Computed values

Experiment gives CoSi (P213) a highest zone-centre phonon of 420 cm⁻¹ (single crystal, infrared reflectivity). We ran PBE on B20 CoSi (space group P213) (remark: without LO-TO splitting) and found that its highest optical phonon frequency at Γ is 421 cm^-1.